First-principles data

According to r2SCAN, Ta3Mn2Fe [P4/mmm, tetragonal] has a K_0 of 241 GPa.
At the OFR2 level, ZrGeSb [P4/nmm] shows a V/N of 20.8 Å³/atom.
At the PBEsol level, SrCuGa [P4/nmm] shows a K_0 of 40 GPa.
At the r2SCAN level, K2CuBr [Cmcm, orthorhombic] (remark: without LO-TO splitting) shows a highest phonon wavenumber at q = 0 (without LO–TO splitting) of 232 cm-1.
According to HSE06, AgMnO2 [C2/m, monoclinic] (remark: not the ground state) has a minimum optical phonon frequency ω_min at the Γ point (imaginary modes negative) of 82.31 cm-1.
According to r2SCAN, In2Si2S3O3 [P1] (+2% uniaxial strain along [001]) has a minimum optical phonon frequency ω_min at the Γ point (imaginary modes negative) of 62.82 cm-1.
According to SCAN, MgPtPdGe [Pmmm, orthorhombic] has a V/N of 14.8 Å³/atom.
At the r2SCAN+D3(BJ) level, Sn3Si2 [Imm2] (+1% uniaxial strain along [010]) shows a mean density of states in a window of roughly ±0.2 eV centred on E_F of 0.037 states/eV per atom.
According to PBEsol, CsKRb2Mg4P4 [I4mm] has a K_0 of 27 GPa.
At the PBEsol level, NbAgCo3Ni [R3m, rhombohedral] (-0.75% biaxial strain in the (0001) plane) shows a mean density of states in a window of roughly ±0.2 eV centred on E_F of 1.045 states/eV per atom, a spin polarization ratio near the Fermi energy of -43.17 %, a largest single-site spin moment (m_max) of 0.876 Bohr magnetons, an E_strained − E_unstrained of 1.818 meV atom⁻¹ and an average in-plane stress (tensile positive) of -3.414 GPa.
At the rev-vdW-DF2 level, Mg2SeCl2 [P-3m1] shows a ΔE_f of -1.74 eV/atom.
According to HSE06, TaPd2Ni [P4/mmm, tetragonal] (-2.4% biaxial strain in the (001) plane) (remark: without LO-TO splitting) has a highest phonon wavenumber at q = 0 (without LO–TO splitting) of 251 cm-1.
According to PET-OMat-S (machine-learned potential), Pt2Ga2Al [P-3m1] (remark: without LO-TO splitting) has a highest phonon wavenumber at q = 0 (without LO–TO splitting) of 297 cm-1.
According to r2SCAN, ordered Cs0.25K0.25Rb0.5MgSb [I4mm, tetragonal] (remark: without LO-TO splitting) has a highest phonon wavenumber at q = 0 (without LO–TO splitting) of 266 cm-1.
According to PBEsol, ordered Sr0.5Ca1.5Pt2Ga [C2, monoclinic] has a V/N of 21.3 Å³/atom.
At the SCAN+rVV10 level, B7N4As3 [I-4m2] shows a V/N of 8.8 Å³/atom.
According to PBEsol, InAgSSe [R-3m, rhombohedral] has a shear modulus (VRH average) of 10.70 GPa, a VRH-averaged elastic modulus E of 28.89 GPa, a C11 of 70.46 GPa, a C12 of 49.89 GPa, a C13 of 17.68 GPa and a C33 of 28.43 GPa.
In the lab, HfN (Fm-3m) shows a volume of 11.53 Å³/atom (diffraction). According to rVV10, hafnium(III) nitride [P63/mmc, hexagonal] has a V/N of 12.0 Å³/atom.
At the HSE06 level, MgCd2Hg2Se5 [I-4m2] shows a computed lowest direct bandgap of 0.939 eV.
At the PBEsol level, RbCa2O6I [R-3, rhombohedral] shows a shear modulus (VRH average) of 34.74 GPa, a VRH-averaged elastic modulus E of 88.60 GPa, a C11 of 125.9 GPa, a C12 of 52.19 GPa, a C13 of 27.93 GPa and a C33 of 125.3 GPa.
At the r2SCAN level, CoNi2Si6 [P-3m1, trigonal] shows an a of 3.766 Å, a c lattice constant of 9.316 Å, a mass per unit volume of 5.005 g/cm^3 and a mean NN distance of 2.291 Å.
According to HSE06, Cs2Cd2SPo2 [C2/m, monoclinic] (+2% uniaxial strain along [001]) has an a of 15.05 Å, a lattice parameter b of 4.767 Å, a c lattice constant of 9.390 Å, a mass per unit volume of 5.494 g/cm^3, a mean NN distance of 2.907 Å and a shortest bond length from Cs to its first coordination sphere of 3.452 Å.
According to r2SCAN, HfZr2O6 [Cm, monoclinic] has an a of 15.12 Å, a lattice parameter b of 3.254 Å, a c lattice constant of 4.985 Å, a mass per unit volume of 6.186 g/cm^3, a mean NN distance of 2.091 Å and a lattice angle β of the conventional cell of 90.07 degrees.
According to r2SCAN, SnPbSi2O8 [P2/m, monoclinic] has a mass per unit volume of 6.873 g/cm^3, a mean NN distance of 1.841 Å, an a of 4.536 Å, a lattice parameter b of 2.980 Å, a c lattice constant of 9.119 Å and a lattice angle β of the conventional cell of 91.52 degrees.
When BaAg2 (Imma) is measured, the volume is 28.16 Å³/atom (diffraction). According to PBEsol, BaAg2 [P6/mmm, hexagonal] has a V/N of 28.3 Å³/atom.
At the mTASK level, OsTeSe [Pmn21, orthorhombic] shows an average electron effective mass of 0.40 m0.
At the TPSS level, Rh2Al3 [I4/mmm, tetragonal] shows a computed band-gap energy of 0.00 eV.
According to LDA, BaMgO2 [P4/nmm] has a computed band-gap energy of 2.76 eV.
According to PBEsol, LaIrAl [P-62m, hexagonal] has a mean density of states in a window of roughly ±0.2 eV centred on E_F of 0.748 states/eV per atom, a shear modulus (VRH average) of 35.20 GPa, a VRH-averaged elastic modulus E of 95.50 GPa, a C11 of 138.6 GPa, a C12 of 80.02 GPa and a C13 of 101.1 GPa.
According to MVS, ScNi5 [F-43m, cubic] (+1.6% biaxial strain in the (111) plane, other dimensions held) has a computed band-gap energy of 0.00 eV.
At the r2SCAN level, ordered Ag2Si0.5Ge0.5Se3 [Cm, monoclinic] (remark: without LO-TO splitting) shows a highest phonon wavenumber at q = 0 (without LO–TO splitting) of 442 cm-1.
According to PBEsol, SrZnO2 [P3121] has a minimum optical phonon frequency ω_min at the Γ point (imaginary modes negative) of 39.10 cm-1, a ⟨ε_∞⟩ of 4.007, a mean long-wavelength refractive index of 2.002 and a signed birefringence (n_ε − n_ω) of 0.007.